DFT results

Crystal  Symmetry  Case  Functional  Remark  Result  measured
cadmium chloride (CdCl$_{2}$)  -  ultrathin sheet  MACE-MPA-0+D3(BJ) (machine-learned potential)  -  lowest q = 0 optical phonon frequency ν$_{opt}$ (minus sign if imaginary) 109.1 1/cm  -
SnGeTe2  R-3m  -  GLLB-SC  -  calculated energy gap 0.49 eV  -
manganese aluminum fluoride (MnAlF$_{5}$)  No. 63  ferromagnetic (001) sheets with alternating magnetization  mBJ  -  net spin moment 0.00 μB/atom  -
Rb4PCl  P-6m2  at 2 GPa  PW91  -  calculated energy gap 0.29 eV  -
lithium gallium oxide (LiGaO$_{2}$)  No. 123  +0.8% uniaxial deformation along [001]  PW91  -  m$_{e}$* 0.20 m_e  -
platinum tin phosphide (PtSn$_{3}$P$_{2}$)  No. 1  under biaxial strain of -2.4% in the (001) plane, other dimensions fixed  GGA-PBEsol  -  calculated energy gap 0.00 eV  -
titanium platinum selenide (TiPt$_{2}$Se$_{6}$)  No. 164  -  PBE+D3(BJ)  -  average volume per atom 20.5 Å³ per atom  -
WSSe  No. 156  -  GGA-PBE  doubtful: it includes the strain energy of another functional's geometry  enthalpy of formation -0.68 eV/atom  -
ordered GaP$_{0.5}$As$_{0.5}$  No. 31  -  r2SCAN meta-GGA  -  isotropic aggregate V$_{S}$ 3.332 km s⁻¹; θ$_{D}$ from elastic constants 395.5 K  -
ordered HgSe$_{0.25}$Te$_{0.75}$  No. 215  -3.6% uniaxial deformation along [111]  SevenNet-0+D3(BJ) (machine-learned potential)  -  strain energy per atom -5.276 meV per atom; longitudinal stress in uniaxial tension (+) or compression (−) -0.627 GPa  -
rock-salt TiC  Fm-3m  at 5 GPa  AM05  -  average volume per atom 9.7 Å³ per atom  TiC (Fm-3m) at ambient pressure: volume 10.13 Å³/atom (diffraction)
In6GaSb7  R3m  +1.6% biaxial strain in the (0001) plane, other dimensions held  PET-OMAD-S (machine-learned potential)  -  strain energy per atom 5.667 meV per atom; mean in-plane stress (negative in compression) 1.664 GPa  -
Si-XII  -  +0.5% uniaxial deformation along [0001]  GGA-PBE  -  cell length a 9.451 Å; c 5.692 Å; density 2.542 g/cc; ⟨d$_{NN}$⟩ 2.369 Å; minimum first-shell coordination distance d$_{min}$ of Si 2.364 Å; first-shell Si bond distance (max.) 2.427 Å  unstrained Si (diamond type, Fd-3m): density 2.33 g/cm³
AlGaN2  P3m1  -  r2SCAN meta-GGA  without LO-TO splitting  highest Γ-point phonon frequency 720 1/cm  -
titanium manganese oxide (TiMn$_{3}$O$_{6}$)  No. 146  -  PET-OMat-S (machine-learned potential)  without LO-TO splitting  highest Γ-point phonon frequency 623 1/cm  -
Zn$_{2}$PH  No. 187  -  DFT-LDA  -  enthalpy of formation 0.12 eV/atom  -
monoclinic O6 Ru1 Sn1 Sr2  C2/m, monoclinic  +1% biaxial strain in the (100) plane  GGA-PBE  -  average DOS within approximately ±0.2 eV of the Fermi level 0.510 states/eV per atom; spin polarization near the Fermi level -99.90 %; max. atomic spin moment m$_{s}$ 1.399 μ_B; strain energy per atom 2.172 meV per atom; mean in-plane stress (negative in compression) 2.779 GPa  -
cubic Sc$_{2}$O$_{3}$  No. 206  -  DFT-LDA  -  m$_{e}$* 1.09 m_e  -
C15 TaV2  Fd-3m  -0.75% uniaxial strain along [001]  GGA-PBE  -  average volume per atom 15.2 Å³ per atom  unstrained TaV2 (Fd-3m): volume 15.29 Å³/atom (diffraction)
thorium cerium oxide (Th$_{2}$CeO$_{6}$)  No. 71  +1.6% strain along the [001] axis, no transverse cell relaxation  MACE-MPA-0 (machine-learned potential)  -  strain energy per atom 3.239 meV per atom; longitudinal stress in uniaxial tension (+) or compression (−) 4.434 GPa  -
Mn2CoNi  Pmmm  at 8 GPa  GGA-PBE  -  average volume per atom 10.7 Å³ per atom  -
ordered Sn$_{0.0625}$Si$_{0.4375}$Ge$_{0.5}$  No. 115  +3% [001]/[100] shear strain  B3LYP  -  calculated energy gap 1.34 eV  -
ordered In$_{0.25}$Ga$_{0.75}$Se  No. 156  -  DFT-LDA  -  average volume per atom 25.0 Å³ per atom  -
CdIn$_{2}$Se$_{2}$Te$_{2}$  No. 5  -3% uniaxial deformation along [100]  DFT-LDA  -  hole conductivity effective mass (directional harmonic mean) 0.103 m_e; strain energy per atom 5.509 meV per atom; longitudinal stress in uniaxial tension (+) or compression (−) -1.952 GPa  -